{"compound": "CuGaInNaO4", "space_group": "#156", "method": "r²SCAN", "Fermi-level density of states [states/eV per atom]": 0.126}
{"compound": "hexagonal close-packed lanthanum", "system": "ε_biax = +0.8% in the (0001) plane", "method": "TPSS", "theoretical band gap [eV]": 0.00, "expt.": "unstrained La (phase not stated): band gap 0 eV (a metal, no gap)"}
{"compound": "Hg4STe3", "space_group": "#25", "method": "PBEsol+D3", "cell volume per atom [Å3/atom]": 31.3}
{"compound": "CuIr", "space_group": "#187", "method": "PET-OMat-S (machine-learned potential)", "polycrystalline shear modulus in the Voigt-Reuss-Hill approximation [GPa]": 80.05, "modulus of elasticity (Hill average) [GPa]": 214.4, "c11 [GPa]": 401.5, "c12 [GPa]": 192.3, "c13 [GPa]": 124.0, "c33 [GPa]": 337.2}
{"compound": "rhombohedral KNbO3", "space_group": "R3m", "system": "started as R3m", "method": "GGA-PBEsol", "cell volume per atom [Å3/atom]": 12.8, "expt.": "KNbO3 (P4mm): volume 12.98 Å³/atom (diffraction)"}
{"compound": "yttrium nickel borocarbide (YNi2B2C)", "space_group": "#139", "method": "vdW-DF-cx", "DOS near EF (about ±0.2 eV) [states/eV per atom]": 0.481}
{"compound": "TaAlCSi", "space_group": "R3m", "method": "PET-OMat-S (machine-learned potential)", "remark": "without LO-TO splitting", "maximum zone-center phonon frequency (no LO-TO splitting) [cm-1]": 639}
{"compound": "CuLiS", "space_group": "#194", "method": "r²SCAN", "me* [mₑ]": 0.21}
{"compound": "AlGa3O6", "space_group": "#146", "method": "GGA-PBE", "cell volume per atom [Å3/atom]": 9.7}
{"compound": "Br3CsTl", "space_group": "#221", "system": "ε_[110] = -3%, uniaxial", "method": "PBE+D4", "cell volume per atom [Å3/atom]": 39.3}
{"compound": "iridium ditelluride (IrTe2)", "space_group": "#12", "method": "PBE+D3(BJ)", "density ρ [g/cm3]": 10.48, "avg. NN distance rNN [Å]": 2.631, "lattice parameter a [Å]": 20.02, "unit cell dimension b [Å]": 4.025, "unit cell dimension c [Å]": 5.276, "∠(a, c) of the conventional cell [°]": 90.81, "expt.": "a = 19.945, b = 3.996, c = 5.313 Å (powder XRD, on the paper's own axes); IrTe2 (P-3m1): density 10.3 g/cm³ (X-ray density)"}
{"compound": "Cd4S2SeTe", "space_group": "#156", "method": "PET-OMat-S (machine-learned potential)", "cell volume per atom [Å3/atom]": 29.5}
{"compound": "Ge2Sc2Te5", "space_group": "#164", "system": "ε_[0001] = -2.4%, uniaxial", "method": "rev-vdW-DF2", "E_strain [meV/atom]": 2.614, "tension-positive uniaxial stress [GPa]": -1.211}
{"compound": "C2Hf2NZr", "space_group": "#164", "method": "GGA-PBE", "DOS near EF (about ±0.2 eV) [states/eV per atom]": 0.163}
{"compound": "niobium arsenide (NbAs)", "space_group": "#109", "system": "ε_biax = -1% in the (110) plane", "method": "GGA-PBEsol", "out-of-plane strain ε⊥ for the (110) orientation [%]": 0.402}
{"compound": "Ga6In2Se5Te3", "space_group": "#156", "method": "PBE+D3(BJ)", "harmonic mean of the directional hole effective masses [mₑ]": 0.122}
{"compound": "iron selenide (FeSe)", "space_group": "#129", "method": "GGA-PBE", "remark": "doubtful", "DOS near EF (about ±0.2 eV) [states/eV per atom]": 0.756, "mean Fermi velocity ⟨vF⟩ [10⁵ m/s]": 2.494}
{"compound": "zinc oxide (ZnO)", "system": "2D form", "method": "r²SCAN", "theoretical band gap [eV]": 1.14}
{"compound": "Pb3S4Sn", "space_group": "#65", "method": "CHGNet 0.3.0 (machine-learned potential)", "cell volume per atom [Å3/atom]": 26.6}
{"compound": "Bi3In4Sb", "space_group": "#107", "method": "GGA-PBE", "lattice parameter a [Å]": 7.019, "unit cell dimension c [Å]": 9.979, "density ρ [g/cm3]": 8.161, "avg. NN distance rNN [Å]": 3.106}
{"compound": "cubic perovskite barium ruthenate", "method": "GGA-PBE", "Fermi-level density of states [states/eV per atom]": 0.426, "spin polarisation in the vicinity of the Fermi level [%]": -5.97, "polycrystalline shear modulus in the Voigt-Reuss-Hill approximation [GPa]": 81.88, "modulus of elasticity (Hill average) [GPa]": 207.4, "c11 [GPa]": 254.4, "c12 [GPa]": 94.95}
{"compound": "NbP2Ta", "space_group": "#44", "method": "GGA-PBE", "lowest zone-center optical phonon frequency (negative if imaginary) [cm-1]": 158.4}
{"compound": "CaCl2Cs2H2", "space_group": "#123", "method": "LDA", "harmonic mean of the directional hole effective masses [mₑ]": 2.109}
{"compound": "α-nickel(II) sulfide", "method": "GGA-PBE", "density ρ [g/cm3]": 5.634, "avg. NN distance rNN [Å]": 2.377, "lattice parameter a [Å]": 3.449, "unit cell dimension c [Å]": 5.192, "average distance from the S site to its 6 nearest neighbors [Å]": 2.377, "expt.": "density 5.5 g/cm³ (NiAs type), a = 3.439, c = 5.348 Å (NiAs type)"}
{"compound": "Mg5SSe4", "space_group": "R3m", "method": "PET-OMat-S (machine-learned potential)", "remark": "without LO-TO splitting", "maximum zone-center phonon frequency (no LO-TO splitting) [cm-1]": 363}
{"compound": "Ti6Co3Al7", "space_group": "Pmm2", "system": "at 10 GPa", "method": "WC", "DOS near EF (about ±0.4 eV) [states/eV per atom]": 0.868, "highest spin magnetic moment among all atomic sites [μ_B]": 0.001}
{"compound": "CdAl2S4", "space_group": "Fd-3m", "system": "on the lattice of ZnAl2S4", "method": "HSE06@PBE", "theoretical minimum direct band gap [eV]": 3.538, "expt.": "unstrained CdAl2S4 (tetragonal, I-4): band gap 4.2 eV (approximate)"}
{"compound": "CuPtSn2", "space_group": "#164", "method": "WC", "remark": "without LO-TO splitting", "maximum zone-center phonon frequency (no LO-TO splitting) [cm-1]": 226}
{"compound": "InAuO", "space_group": "Cmme", "method": "GGA-PBE", "lowest zone-center optical phonon frequency (negative if imaginary) [cm-1]": -27.88}
{"compound": "MnSe2", "space_group": "Pa-3", "method": "r²SCAN", "net spin moment [Bohr magnetons per atom]": 1.67, "expt.": "MnSe2 (P-3m1): saturation moment per atom 1.3 μB (monolayer, film, approximate, MBE-grown on GaSe-seeded GaAs)"}
{"compound": "La2MnO6Sn", "space_group": "#12", "system": "ε_[100] = +2%, uniaxial", "method": "GGA-PBEsol", "highest spin magnetic moment among all atomic sites [μ_B]": 3.958, "E_strain [meV/atom]": 2.177, "tension-positive uniaxial stress [GPa]": 2.714}
{"compound": "CuPt-ordered AsGa2P", "method": "GGA-PBE", "lowest zone-center optical phonon frequency (negative if imaginary) [cm-1]": 69.25}